Nb3TiB2Sn2 [P3m1] by HSE => formation enthalpy -0.57 eV/atom
ordered Cd0.625Hg0.375S0.875Te0.125 [Cm] by HSE => calculated E_g^dir 1.181 eV
Zn4Hg3Se3Te4 [R3m], (0001) plane strained biaxially by +1% by r²SCAN => atomic volume 29.2 Å^3/atom
Sb6SeTe8 [P3m1] by r²SCAN+rVV10 (remark: doubtful: the gap is so narrow that the bands may be inverted) => hole effective mass (harmonic mean over directions) 0.117 m₀
tetragonal SrZrO3 [I4/mcm], at 12 GPa by r²SCAN (remark: doubtful) => hole effective mass (harmonic mean over directions) 0.799 m₀
MgZn3Se4 [P-43m] by HISS (remark: without LO-TO splitting) => ω_max(Γ) 304 1/cm
Ga2Al3AsSb4 [Cm], +2% uniaxial strain along [010] by HSE => atomic volume 28.2 Å^3/atom
ordered Mg0.5Zn0.5S0.75Se0.25 [R3m] by PET-OMAD-S (machine-learned potential) => atomic volume 21.6 Å^3/atom
MnFe4 [C2/m], (001) plane strained biaxially by +3.6% by optB88-vdW => electronic density of states near the Fermi level (within about 0.2 eV) 0.972 states/eV per atom, spin polarisation of the electronic states near the Fermi level 36.08 %, maximum local spin moment 2.227 μB
ordered Si0.2Ge0.8 [R-3m] by r²SCAN+rVV10 (remark: doubtful: it includes the strain energy of another functional's geometry) => formation enthalpy 0.01 eV/atom
C8H4Br2O2 [C2/c] by SevenNet-0+D3(BJ) (machine-learned potential) => atomic volume 12.8 Å^3/atom [expt.: volume = 13.29 Å³/atom (200 K, diffraction)]
Ga6AlInAs7Sb [Cm], -0.5% uniaxial strain along [001] by r²SCAN => atomic volume 24.1 Å^3/atom